PbSi₄C₄Sn in P3m1, #156, ε_biax = +1.6% in the (0001) plane / rev-vdW-DF2 / cell length a: 3.251 Å / lattice parameter c: 16.80 Å / density: 5.252 g/cc / mean nearest-neighbour distance: 2.009 Å / d_min(Sn–first shell): 2.097 Å / maximum first-shell Sn–neighbour separation r_max: 2.219 Å
Zn₂PBr, 2D form, uniaxially strained by +1.5% along a shortest lattice vector / revPBE+SOC / calculated min. direct gap: 0.329 eV
tetragonal BaTiO3 in P4mm, at 8 GPa / GW (G0W0 from PBE) / calculated min. direct gap: 3.343 eV [experiment: BaTiO3 (tetragonal, P4mm) at ambient pressure: smallest direct gap 3.05 eV (single crystal, 298 K, from k^2 extrapolation, optical absorption edge)]
LiFeAs (lithium iron arsenide) in P4/nmm, #129 / PBEsol / near-Fermi-level density of states (DOS, window half-width ≈ 0.4 eV): 0.595 states/eV per atom / largest on-site spin moment: 0.404 μ_B
orthorhombic germanium selenide / GW (G0W0 from PBE) / calculated electronic band gap: 0.8 eV [experiment: band gap 1.08 eV (powder, optical reflectance)]
PbTiO₃ (lead titanate) in Amm2, #38, lattice parameters set to BaTiO₃ values / GW (G0W0 from LDA) / calculated min. direct gap: 3.904 eV
Hg2STe in P4/mmm / PBEsol+U / calculated electronic band gap: 0.0 eV
Sc₂AlN₃ in R3, #146 / rVV10 / conduction-band effective mass: 0.82 m₀